| Compound | Space group | System | expt. | Functional | Result |
|---|---|---|---|---|---|
| galena (PbS) | - | under 3 GPa | PbS (Fm-3m) at ambient pressure: shear modulus 34.3 GPa (treated as isotropic solid), Young's modulus 70.2 GPa (300 K, ultrasonic pulse-echo), C12 29.8 GPa (300 K), C44 23 GPa (300 K); PbS (rock salt, Fm-3m) at ambient pressure: C11 126.1 GPa (300 K), Poisson's ratio 0.28 (ultrasonic sound velocity) | PET-OMAD-S (machine-learned potential) | Hill shear modulus 27.17 GPa; E_VRH 71.66 GPa; elastic tensor component C11 171.0 GPa; elastic tensor component C12 13.28 GPa; elastic tensor component C44 10.71 GPa; Poisson's ratio (Voigt–Reuss–Hill average) 0.319 |
| AgLi | No. 141 | - | - | PET-OMAD-S (machine-learned potential) | Hill shear modulus 22.05 GPa; E_VRH 57.88 GPa; elastic tensor component C11 61.25 GPa; elastic tensor component C12 40.09 GPa; elastic tensor component C13 48.36 GPa; elastic tensor component C33 74.66 GPa |
| GaSb | - | under 1 GPa | GaSb (F-43m) at ambient pressure: shear modulus 34.2 GPa (isotropic average of measured elastic constants), C11 88 GPa, C12 40.33 GPa (single crystal, 293 K, ultrasonic); GaSb (zincblende, F-43m) at ambient pressure: Young's modulus 88 GPa (isotropic polycrystal average), C44 43.3 GPa (single crystal) | DFT (PBEsol) | Hill shear modulus 32.10 GPa; E_VRH 80.96 GPa; elastic tensor component C11 86.21 GPa; elastic tensor component C12 41.56 GPa; elastic tensor component C44 40.95 GPa |
| Cu | - | - | shear modulus 48 GPa (polycrystal, 293 K), Young's modulus 123 GPa (approximate value), C11 168.4 GPa (fcc), C12 124.9 GPa (fcc), C44 75.42 GPa (295 K, reviewed average of published adiabatic measurements), Poisson's ratio 0.343 (A1 (fcc)) | SevenNet-l3i5 (machine-learned potential) | Hill shear modulus 40.26 GPa; E_VRH 111.2 GPa; elastic tensor component C11 182.6 GPa; elastic tensor component C12 141.8 GPa; elastic tensor component C44 63.27 GPa; Poisson's ratio (Voigt–Reuss–Hill average) 0.381 |